Computed values

[r2SCAN meta-GGA] LaScSi (space group I4/mmm): maximum local moment m_max = 0.25 μ_B, saturation magnetic polarisation Js = 0.15 T, spin polarization ratio at the Fermi energy (absolute value) = 61 %
[r2SCAN meta-GGA] tetragonal lanthanum antimonide (La2Sb) (space group I4/mmm, No. 139): maximum local moment m_max = 0.18 μ_B, saturation magnetic polarisation Js = 0.06 T, spin polarization ratio at the Fermi energy (absolute value) = 21 %, ferromagnetic stabilization energy relative to the lowest competing magnetic order = 23 meV per magnetic atom
[r2SCAN meta-GGA] tetragonal intermetallic ReAl2 (space group I4/mmm, No. 139): maximum local moment m_max = 0.50 μ_B, saturation magnetic polarisation Js = 0.23 T, spin polarization ratio at the Fermi energy (absolute value) = 54 %, ferromagnetic stabilization energy relative to the lowest competing magnetic order = 30 meV per magnetic atom
[r²SCAN+U] trigonal strontium nickel manganese oxide (Sr2NiMnO6) (space group P-3m1, No. 164): maximum local moment m_max = 2.56 μ_B, saturation magnetic polarisation Js = 0.00 T, ferromagnetic stabilization energy relative to the lowest competing magnetic order = -2 meV per magnetic atom
[r2SCAN meta-GGA] hexagonal intermetallic Y3Sc3CoNi2 (space group P-62m, No. 189) (remark: the magnetic order is undecided): maximum local moment m_max = 0.76 μ_B, saturation magnetic polarisation Js = 0.04 T, spin polarization ratio at the Fermi energy (absolute value) = 9 %, ferromagnetic stabilization energy relative to the lowest competing magnetic order = 3 meV per magnetic atom
[r2SCAN meta-GGA] rhombohedral manganese nickel antimonide (Mn4Ni5Sb4) (space group R3m, No. 160): maximum local moment m_max = 3.94 μ_B, saturation magnetic polarisation Js = 0.93 T, spin polarization ratio at the Fermi energy (absolute value) = 32 %, ferromagnetic stabilization energy relative to the lowest competing magnetic order = 16 meV per magnetic atom
[r2SCAN meta-GGA] tetragonal yttrium manganese silicide (YMn2Si2) (space group I4/mmm, No. 139): maximum local moment m_max = 2.37 μ_B, saturation magnetic polarisation Js = 0.00 T, spin polarization ratio at the Fermi energy (absolute value) = 0.0 %, ferromagnetic stabilization energy relative to the lowest competing magnetic order = -28 meV per magnetic atom; vs expt.: ordered moment 2.4 μB (for Mn)
[r2SCAN meta-GGA] KNi2Cu2Sn2 (space group R-3m) (remark: the magnetic order is undecided): maximum local moment m_max = 0.14 μ_B, saturation magnetic polarisation Js = 0.03 T, spin polarization ratio at the Fermi energy (absolute value) = 1 %, ferromagnetic stabilization energy relative to the lowest competing magnetic order = 2 meV per magnetic atom
[DFT (PBEsol)] tetragonal lanthanum cobalt silicide (LaCoSi) (space group P4/nmm, No. 129) (remark: the magnetic order is undecided): maximum local moment m_max = 0.34 μ_B, saturation magnetic polarisation Js = 0.06 T, spin polarization ratio at the Fermi energy (absolute value) = 46 %, ferromagnetic stabilization energy relative to the lowest competing magnetic order = 0.0 meV per magnetic atom
[r2SCAN meta-GGA] orthorhombic iron cadmium aluminum boride (Fe3CdAlB3) (space group Cmcm, No. 63): maximum local moment m_max = 1.56 μ_B, saturation magnetic polarisation Js = 0.61 T, spin polarization ratio at the Fermi energy (absolute value) = 46 %, ferromagnetic stabilization energy relative to the lowest competing magnetic order = 5 meV per magnetic atom
[r2SCAN meta-GGA] orthorhombic neptunium tin silicide (Np3Sn5Si2) (space group Cmmm, No. 65): maximum local moment m_max = 3.73 μ_B, saturation magnetic polarisation Js = 0.00 T, spin polarization ratio at the Fermi energy (absolute value) = 0.0 %, ferromagnetic stabilization energy relative to the lowest competing magnetic order = -48.2 meV per magnetic atom
[r2SCAN meta-GGA] Heusler Co2ZrSn (space group Fm-3m): maximum local moment m_max = 1.25 μ_B, saturation magnetic polarisation Js = 0.38 T, spin polarization ratio at the Fermi energy (absolute value) = 100 %, ferromagnetic stabilization energy relative to the lowest competing magnetic order = 119 meV per magnetic atom; vs expt.: saturation moment per atom 0.453 μB (Heusler)
[r²SCAN+U] K2CoO2 (space group Ibam): maximum local moment m_max = 2.44 μ_B, saturation magnetic polarisation Js = 0.00 T, ferromagnetic stabilization energy relative to the lowest competing magnetic order = -35.3 meV per magnetic atom
[r2SCAN meta-GGA] hexagonal intermetallic BaPdAl (space group P63/mmc, No. 194): maximum local moment m_max = 0.06 μ_B, saturation magnetic polarisation Js = 0.05 T, spin polarization ratio at the Fermi energy (absolute value) = 3 %
[r2SCAN meta-GGA] rhombohedral intermetallic Sr2RhIr3 (space group R-3m, No. 166): maximum local moment m_max = 0.21 μ_B, saturation magnetic polarisation Js = 0.00 T, spin polarization ratio at the Fermi energy (absolute value) = 0.0 %, ferromagnetic stabilization energy relative to the lowest competing magnetic order = -3 meV per magnetic atom
[r2SCAN meta-GGA] tetragonal lanthanum zirconium nitride (La3Zr2N6) (space group I4/mmm, No. 139) (remark: the magnetic order is undecided): maximum local moment m_max = 0.23 μ_B, saturation magnetic polarisation Js = 0.06 T, spin polarization ratio at the Fermi energy (absolute value) = 83 %, ferromagnetic stabilization energy relative to the lowest competing magnetic order = 0.0 meV per magnetic atom
[r2SCAN meta-GGA] tetragonal intermetallic Ni2RhPt2 (space group I4mm, No. 107): maximum local moment m_max = 1.03 μ_B, saturation magnetic polarisation Js = 0.62 T, spin polarization ratio at the Fermi energy (absolute value) = 56 %, ferromagnetic stabilization energy relative to the lowest competing magnetic order = 5.3 meV per magnetic atom
[r2SCAN meta-GGA] NbCu2P2 (space group P-3m1): maximum local moment m_max = 0.40 μ_B, saturation magnetic polarisation Js = 0.00 T, spin polarization ratio at the Fermi energy (absolute value) = 0.0 %, ferromagnetic stabilization energy relative to the lowest competing magnetic order = -9 meV per magnetic atom
[DFT (PBEsol)] rhombohedral sodium gadolinium sulfide (NaGdS2) (space group R-3m, No. 166): maximum local moment m_max = 6.88 μ_B, saturation magnetic polarisation Js = 0.00 T, ferromagnetic stabilization energy relative to the lowest competing magnetic order = -6 meV per magnetic atom; vs expt.: saturation moment per atom 1.8 μB (powder, 0.5 K, SQUID magnetometry)
[r2SCAN meta-GGA] trigonal rubidium gadolinium vanadium oxide (Rb3GdV2O8) (space group P-3m1, No. 164) (remark: the magnetic order is undecided): maximum local moment m_max = 6.85 μ_B, saturation magnetic polarisation Js = 0.33 T, ferromagnetic stabilization energy relative to the lowest competing magnetic order = 0.0 meV per magnetic atom
[r2SCAN meta-GGA] trigonal sodium bismuth nickel oxide (NaBiNi2O6) (space group P312, No. 149): maximum local moment m_max = 1.56 μ_B, saturation magnetic polarisation Js = 0.00 T, ferromagnetic stabilization energy relative to the lowest competing magnetic order = -4 meV per magnetic atom
[r2SCAN meta-GGA] DyCo2RuB2 (space group Cmmm) (remark: 4f moments left out): maximum local moment m_max = 0.77 μ_B, saturation magnetic polarisation Js = 0.00 T, spin polarization ratio at the Fermi energy (absolute value) = 0.0 %, ferromagnetic stabilization energy relative to the lowest competing magnetic order = -15 meV per magnetic atom
[r2SCAN meta-GGA] hexagonal TiMo2CN2 (space group P63/mmc, No. 194): maximum local moment m_max = 0.58 μ_B, saturation magnetic polarisation Js = 0.00 T, spin polarization ratio at the Fermi energy (absolute value) = 0.0 %, ferromagnetic stabilization energy relative to the lowest competing magnetic order = -5 meV per magnetic atom
[r²SCAN+rVV10] Yb2MgSi2 (space group P4/mbm): maximum local moment m_max = 0.33 μ_B, saturation magnetic polarisation Js = 0.00 T, spin polarization ratio at the Fermi energy (absolute value) = 0.0 %, ferromagnetic stabilization energy relative to the lowest competing magnetic order = -5 meV per magnetic atom